Q: What does PBEsol give for a substitutional Si impurity at the O site (site 3 of 4) in hexagonal YInO<sub>3</sub> (space group P6<sub>3</sub>cm) (1 in every 18 substituted)?
A: The computed widest gap near the Fermi level is 1.484 eV and the computed gap between filled and empty levels is 0.156 eV.
When undoped YInO3 (P63cm) is measured, the band gap is 3.8 eV (powder, diffuse reflectance edge).

Task: estimate the PBEsol result for the (11-20) surface of NiPtO3 (space group R-3) (10.3 Å film) (remark: not the ground state).
Answer: magnetic moment 0.30 μB/atom

Q: What does r²SCAN give for a neutral Sn antisite on the Ga site (site 3 of 4) in tetragonal Ca<sub>2</sub>AgGa<sub>6</sub>Sn (space group P-4m2) (30-site supercell)?
A: The mean outward shift of the defect site's first shell of neighbours is 0.153 Å and the largest shift of a host atom is 0.163 Å.

Q: What does r²SCAN give for Rb substituting for Cs in Cs2PdCl4 (space group P4/mmm) (12.5% Rb) (remark: doubtful: the result may have an error that comes from the set-up or the analysis)?
A: The computed widest gap near the Fermi level is 2.137 eV.

Q: What does PBEsol+SOC give for Hf2Ge (space group I4/mcm)?
A: The density of states within about 0.4 eV of the Fermi level is 0.451 states/eV per atom.

Q: What does SG4 give for a substitutional B impurity at the N site in trigonal Zr<sub>6</sub>CN (space group P-31c) (1 in every 4 substituted) (remark: doubtful: it includes the strain energy of another functional's geometry)?
A: The substitution energy is 3.51 eV.

Q: What does PBEsol give for the (010) surface of ZnSnAsSb (space group Cc) (4.3 Å film)?
A: The computed band gap is 0.61 eV.

Q: What does r²SCAN give for tetragonal ZrPdIn<sub>2</sub> (space group P4/mmm)?
A: The lattice constant a is 3.219 Å and the lattice constant c is 7.584 Å.